First-principles data

tetragonal arsenic trioxide [P4_122, tetragonal] by r2SCAN+D4 -> calculated E_g^dir 2.58 eV; vs lab value: As2O3 (monoclinic, P21/c): band gap 4.0 eV
Sr2CdTeO6 [P21/c] by r²SCAN -> calculated E_g^dir 2.66 eV; vs lab value: band gap 3.8 eV (powder, diffuse reflectance)
trigonal BaMg2N2 (barium magnesium nitride) [P-3m1, trigonal] by r2SCANh -> calculated E_g^dir 2.26 eV, mass per unit volume 4.55 g/cc
monoclinic Mg2ScO5B [Cm, monoclinic] by HSE06 -> calculated E_g^dir 5.29 eV
Ra2AcSbO6 [P21] by HSE06 -> calculated E_g^dir 4.84 eV, mass per unit volume 8.50 g/cc, ΔE vs. competing phases 84 meV atom⁻¹
trigonal BaMg2Bi2 intermetallic [P-3m1, trigonal] by r²SCAN -> calculated E_g^dir 1.08 eV
hexagonal NaBeP (sodium beryllium phosphide) [P6_3/mmc, hexagonal] by r2SCANh -> calculated E_g^dir 2.76 eV, mass per unit volume 2.05 g/cc
orthorhombic copper(I) iodide [Pmm2, orthorhombic] by HSE06 -> calculated E_g^dir 1.09 eV; vs lab value: CuI (F-43m): band gap 2.95 eV
TlNO3 [P31] by HSE06 -> calculated E_g^dir 4.55 eV
Li2Mn2OS2 [I4/mmm] by r2SCAN+rVV10 -> calculated E_g^dir 1.82 eV
CuReO4 [R3] by r²SCAN -> calculated E_g^dir 1.87 eV
cubic Al3LiP2S2 [F-43m, cubic] by HSE06 -> calculated E_g^dir 2.39 eV